Simulation summary

At the DFT (r2SCAN) level, CaHg2 (space group P6/mmm) shows a volume of 25.2 Å³ per atom.

According to r2SCAN+D4, AcAsS (space group Pnma) has a volume of 25.9 Å³ per atom.

At the DFT (r2SCAN) level, CuSi2BAs4 (space group I-4) shows a volume of 18.6 Å³ per atom.

At the hybrid DFT (HSE06) level, BaC4O4 (barium squarate) (space group I4/mcm) shows a volume of 14.2 Å³ per atom. Experimentally, it has a volume of 13.94 Å³/atom (diffraction).

At the r2SCAN+rVV10 level, Sr2SnS4 (space group Ama2) shows a volume of 26.7 Å³ per atom. When it is measured, the volume is 26.61 Å³/atom (diffraction).

According to DFT (r2SCAN), Sc2MgIn (space group Fm-3m) has a volume of 22.3 Å³ per atom.

According to optB86b-vdW, Ca2BrF2 (space group I4/mmm) has a volume of 20.9 Å³ per atom.

At the DFT (r2SCAN) level, Na4AsH (space group Cmc21) shows a volume of 20.7 Å³ per atom.